Calculated properties

hybrid DFT (HSE06) run on LaPdAg2 (#160) finished: mean density of states in a window of roughly ±0.2 eV centred on EF = 0.397 states/eV per atom, average band velocity magnitude at EF = 6.405 10⁵ m/s
vdW-DF2 run on Ge3S2Se4 (#164) finished: calculated band-gap energy = 0.00 eV
HSE06+D3(BJ) run on ZrVBr6 (#162), under 1.5 GPa finished: net spin moment = 0.00 μB per atom
DFT (r2SCAN) run on ordered ZnSe0.75Te0.25 (#156) finished: ΔHf = -0.75 eV/atom
PET-OMat-S+D3(BJ) (machine-learned potential) run on gallium monosulfide (GaS) (#166), shear strain of +0.75% between the [11-20] and [0001] directions (remark: without LO-TO splitting) finished: highest optical phonon frequency at Γ = 357 1/cm [experimental value: GaS (3R rhombohedral R-3m): highest zone-centre phonon = 362 cm⁻¹ (film, Raman)]
DFT (r2SCAN) run on ordered Al2CS0.5Se0.5 (#82) finished: electron effective mass = 0.32 m₀
DFT-PBEsol run on Co4SbAs3S4 (P1) finished: electron effective mass = 2.52 m₀
r²SCAN-L run on Ca2FeO3 (#71) finished: atomic volume = 12.4 Å³/atom
revM06 run on scandium sesquiselenide (Sc2Se3) (#71) finished: calculated band-gap energy = 3.02 eV [experimental value: Sc2Se3 (Fddd): band gap = 2.13 eV]
DFT (r2SCAN) run on ZnScZr2 (#99) finished: ρ0λ within the basal plane = 16.45 10⁻¹⁶ Ω m²
DFT (r2SCAN) run on CdO (P63/m) finished: ΔHf = -1.09 eV/atom [experimental value: CdO (Fm-3m): formation enthalpy = -259.4 kJ/mol (298 K)]
DFT-PBEsol run on ordered In0.25Ga0.625Al0.125P (#156) finished: calculated lowest direct band-gap energy E_dir = 0.674 eV